First-principles data

Within PBE, hexagonal yttrium copper cobalt arsenide (Y2Cu9Co3As7) (P-6, no. 174) is found to have an average volume per atom of 14.9 Å3/atom.
In the lab, unstrained SiC (P3m1) shows a volume of 10.34 Å³/atom (diffraction). Within MEAM (force field), 21R-silicon carbide ((10-10) biaxial strain, ε = -0.8%) is found to have an average volume per atom of 10.2 Å3/atom.
Measurements on unstrained C (Fd-3m) find a volume of 5.67 Å³/atom (293 K, diffraction). Within non-SCC DFTB (tight binding), diamond (carbon) (+4.5% [001] uniaxial strain) is found to have an average volume per atom of 5.9 Å3/atom.
Within MACE-MPA-0 (machine-learned potential), ScInN2 (Pmn21) (+2.4% uniaxial strain along [001]) is found to have an average volume per atom of 15.5 Å3/atom.
tetragonal hafnium zirconium niobium oxide (HfZr2NbO8) (P-4m2, no. 115) ((110) biaxial strain, ε = -1.5%) was studied in PBEsol, where its average volume per atom equals 10.6 Å3/atom.
Within PBEsol, orthorhombic GeSiTiZr (Pmm2, no. 25) is found to have an average volume per atom of 16.5 Å3/atom.
Within PBE, KLaZr2O6 (P4/mmm) is found to have an average volume per atom of 14.3 Å3/atom.
Within LDA+U, cubic perovskite KNiF3 (Pm-3m) (remark: not the ground state) is found to have an average volume per atom of 11.8 Å3/atom.
Within PET-OMAD-S (machine-learned potential), orthorhombic O5SbTa (Cmmm, no. 65) is found to have an average volume per atom of 18.6 Å3/atom.
In experiments on unstrained Nb (Im-3m), the volume is 17.98 Å³/atom (diffraction). Within r2SCAN, Nb (niobium) ((001) biaxial strain, ε = -1%) is found to have an average volume per atom of 17.9 Å3/atom.
Within PBEsol, orthorhombic cobalt nickel silicide (CoNi3Si4) (Pmc2_1, no. 26) ((001) biaxial strain, ε = +2.4%) is found to have an average volume per atom of 12.1 Å3/atom.
CrTiZrN3 (Imm2) was studied in SevenNet-0 (machine-learned potential), where its average volume per atom equals 10.4 Å3/atom.
Within SevenNet-0 (machine-learned potential), LiFeTiO4 (C2) is found to have an average volume per atom of 10.4 Å3/atom.
Within PBE+D3(BJ), 1T-hafnium diselenide ((0001) biaxial strain, ε = -1.6%) is found to have an average volume per atom of 23.6 Å3/atom.
Within rigid-ion Morse (force field), orthorhombic GeO8Si2Sn (Cmm2, no. 35) is found to have an average volume per atom of 9.5 Å3/atom.
Experiment gives RuTa (Pm-3m) a volume of 16.19 Å³/atom (diffraction). Within WC, beta-RuTa is found to have an average volume per atom of 15.6 Å3/atom.
tetragonal MnCoNi6 intermetallic (P4/mmm, no. 123) (-2% [110] uniaxial strain) was studied in PET-OMat-S (machine-learned potential), where its average volume per atom equals 11.0 Å3/atom.
tetragonal neodymium bismuth oxide (Nd2BiO2) (I4/mmm, no. 139) ((001) biaxial strain, ε = +1%) was studied in PBEsol, where its average volume per atom equals 21.2 Å3/atom.
Within PBEsol, Gd2TiAlO6 (P4/mmm) is found to have an average volume per atom of 10.9 Å3/atom.
In experiments on CaSnO3 (R-3) at ambient pressure, the volume is 13.29 Å³/atom (diffraction). Within PBEsol, ilmenite-type calcium stannate (pressure: 3 GPa) is found to have an average volume per atom of 13.0 Å3/atom.
Within vdW-DF2, tetragonal lithium copper sulfide (Li2CuS2) (P-4m2, no. 115) (P-4m2 configuration, 100% heteroatomic pairs) is found to have an average volume per atom of 19.0 Å3/atom.
MoSSe (P-3m1) (+4.5% uniaxial strain along [0001]) was studied in PBE+D3(BJ), where its average volume per atom equals 19.3 Å3/atom.
GeSi3 (P-4m2) (+3.6% biaxial strain in the (100) plane) was studied in GFN1-xTB (tight binding), where its average volume per atom equals 23.8 Å3/atom.
CuCd (Pm-3m) was studied in r2SCAN, where its average volume per atom equals 15.7 Å3/atom.
monoclinic As3F3Ga4 (C2, no. 5) was studied in PBE, where its average volume per atom equals 19.7 Å3/atom.
rhombohedral indium aluminum oxide (In3AlO6) (R3, no. 146) ((11-20) biaxial strain, ε = +0.5%) was studied in MACE-MPA-0 (machine-learned potential), where its average volume per atom equals 12.0 Å3/atom.
Within MACE-MPA-0 (machine-learned potential), In2BSb3 (P-3m1) is found to have an average volume per atom of 25.3 Å3/atom.
Within PBEsol, tetragonal thorium indium carbide (ThIn4C4) (I4/m, no. 87) is found to have an average volume per atom of 16.0 Å3/atom.
Experimentally, Ag5Cl2PS4 (Amm2) has a volume of 21.53 Å³/atom (diffraction). orthorhombic Ag5Cl2PS4 (Amm2, no. 38) was studied in PET-OMAD-S (machine-learned potential), where its average volume per atom equals 20.5 Å3/atom.
Within vdW-DF-C09, monoclinic rhodium platinum telluride (RhPt2Te6) (C2/m, no. 12) is found to have an average volume per atom of 24.8 Å3/atom.
tetragonal Fe2SSe (P4mm, no. 99) was studied in r2SCAN+rVV10 (remark: doubtful), where its average volume per atom equals 17.0 Å3/atom.
rhombohedral GeRu4Si3 (R3, no. 146) was studied in PET-OMat-S (machine-learned potential), where its average volume per atom equals 13.6 Å3/atom.